Calculated properties

| compound | space group | case | functional | remark | result | experiment |
|---|---|---|---|---|---|---|
| tripotassium phosphide (10-10) surface | P6₃/mmc, hexagonal | 9.9 Å thick film | GGA-PBEsol | - | vacuum work function 1.95 eV | - |
| zirconium titanate (010) surface | Pc, monoclinic | 15.0 Å thick film | MACE-MPA-0 (machine-learned potential) | - | surface energy per unit area 1.21 J m⁻² | - |
| wurtzite cadmium monosulfide (10-10) surface | - | 3.6 Å thick film | GGA-PBEsol | - | calculated bandgap energy 1.95 eV | bulk CdS (wurtzite, P63mc): band gap = 2.42 eV (at Γ) |
| Sr4PdPb | Pmn21 | (100) surface, 8.0 Å film | GGA-PBE | - | vacuum work function 1.45 eV | - |
| Ga₃P₂As | Cmc2₁, orthorhombic | - | GGA-PBE | - | volume per atom 22.1 Å³/atom | - |
| o-hafnium(IV) oxide | Pca2₁, orthorhombic | Zr atom occupying a Hf lattice site, Zr doping level: 25% | GGA-PBE | - | lattice parameter along the a axis 5.281 Å; unit cell dimension b 5.061 Å; c-axis lattice parameter 5.092 Å; mean dopant-site bond length (CN = 7) 2.177 Å; relative change in volume per atom 0.790 % | - |
| rock-salt lead monotelluride (001) surface | - | 16.1 Å thick film | PET-OMAD-S (machine-learned potential) | - | surface energy per unit area 0.22 J m⁻² | - |
| In₂AsP (11-20) surface | P3m1, trigonal | 4.2 Å thick film | DFT-LDA | - | E_vac − E_CBM 3.78 eV | - |
| PbSbAsO₆ | P312, trigonal | - | GGA-PBE | - | D_calc 6.472 g/cm³; mean NN distance 1.977 Å; lattice parameter along the a axis 5.186 Å; c-axis lattice parameter 5.505 Å; average nearest-neighbor distance around Sb (CN = 6) 2.017 Å; average nearest-neighbor distance around As (CN = 6) 1.884 Å | - |
| TiNbN2 | I41/amd | (001) surface, 8.6 Å film | optB88-vdW | doubtful: it includes the strain energy of another functional's geometry | surface energy per unit area 1.61 J m⁻² | - |
| HfTi₂ (100) surface | C2/m, monoclinic | 10.6 Å thick film | GGA-PBE | - | vacuum work function 3.43 eV | - |
| zinc-blende boron monophosphide (110) surface | F-43m, cubic | 4.8 Å thick film | HSE | - | calculated bandgap energy 0.00 eV | bulk BP (F-43m): band gap = 2.0 eV (300 K) |
| W2MoGe2Si4 | Imm2 | (010) surface, 9.8 Å film | GGA-PBE | - | N(E) within ~0.2 eV of E_F 0.569 states/eV per atom | - |
| diaspore (HAlO2) | Pnma | (010) surface, 5.7 Å film | GGA-PBEsol | - | E_vac − E_CBM 2.81 eV | - |
| In3AlGa2Zn3O12 | Cm | - | GGA-PBEsol | doubtful | directionally averaged hole effective mass (harmonic mean) 1.218 m0 | - |
| rock-salt nickelous oxide | - | Li atom occupying a Ni lattice site, Li doping level: 25% | r²SCAN | not the ground state | N(E) within ~0.4 eV of E_F 0.214 states/eV per atom; spin polarization P close to the Fermi level 84.81 %; cell spin magnetic moment 5 Bohr magnetons; max. atomic spin moment m_s 1.488 Bohr magnetons | - |
| SnSb2Te4 | R-3m | sheet, 1 layer | rev-vdW-DF2 | - | ionization potential (IP) 5.11 eV | - |
| In2GaP2As | Imm2 | (010) surface, 12.2 Å film | r²SCAN | - | E_vac − E_CBM 3.77 eV | - |
| Y₃Al₂ (100) surface | P4₂/mnm, tetragonal | 8.2 Å thick film | GGA-PBE | - | surface energy per unit area 1.19 J m⁻² | - |
| delafossite copper(I) gallium oxide (11-20) surface | R-3m, rhombohedral | 4.5 Å thick film | r²SCAN+D4 | - | E_vac − E_CBM 3.83 eV | - |
| tungsten mononitride | P6₃mc, hexagonal | - | AM05 | - | N(E) within ~0.4 eV of E_F 0.674 states/eV per atom | - |
| indium mononitride | - | O atom occupying a N lattice site, O doping level: 12.5% | r²SCAN | - | lattice parameter along the a axis 3.562 Å; c-axis lattice parameter 5.770 Å; mean dopant-site bond length (CN = 4) 2.225 Å; relative change in volume per atom 1.355 % | - |
| Ir₃Pt | Cmmm, orthorhombic | Zn atom occupying a Pt lattice site, 1 of 8 replaced | vdW-DF-cx | - | N(E) within ~0.4 eV of E_F 1.169 states/eV per atom | - |
| CdZnW₂O₈ | P2, monoclinic | - | GGA-PBEsol | doubtful | directionally averaged hole effective mass (harmonic mean) 1.068 m0 | - |
| ZrSiC₂ (11-20) surface | R3m, rhombohedral | 6.6 Å thick film | PET-MAD-S 1.6 (machine-learned potential) | - | surface energy per unit area 1.38 J m⁻² | - |
| BAs | P63/mmc | sheet, 3 layers | HSEsol | - | calculated smallest valence-to-conduction band gap at the same k-point 0.380 eV | bulk BAs (zinc blende, F-43m): smallest direct gap = 4.12 eV (300 K, spectroscopic ellipsometry) |
| Al₂PAs | P3m1, trigonal | - | DFT-LDA | - | calculated bandgap energy 1.60 eV | - |
| demicheleite-(I) (bismuth thioiodide) | - | (010) slab, 8.3 Å thick film | DFT-LDA | - | E_vac − E_CBM 4.38 eV | BiSI (Pnma): electron affinity = 4.3 eV (film, nanostructure, UPS ionisation energy minus optical gap) |
| Ag₅CuSn₂ | Pm, monoclinic | with +0.8% equibiaxial strain parallel to (001) in the ordered crystal's frame | WC | - | N(E) within ~0.4 eV of E_F 0.263 states/eV per atom | - |
| Ge₂BiSbTeSe₄ | Cm, monoclinic | - | DFT-LDA | - | calculated bandgap energy 0.00 eV | - |
| CsCl-type iron monoaluminide (110) surface | - | 6.0 Å thick film | DFT-LDA | - | net magnetic moment μ 0.69 μB/atom | - |
| D019 WIr₃ (0001) surface | - | 11.0 Å thick film | GGA-PBEsol | - | vacuum work function 5.50 eV | - |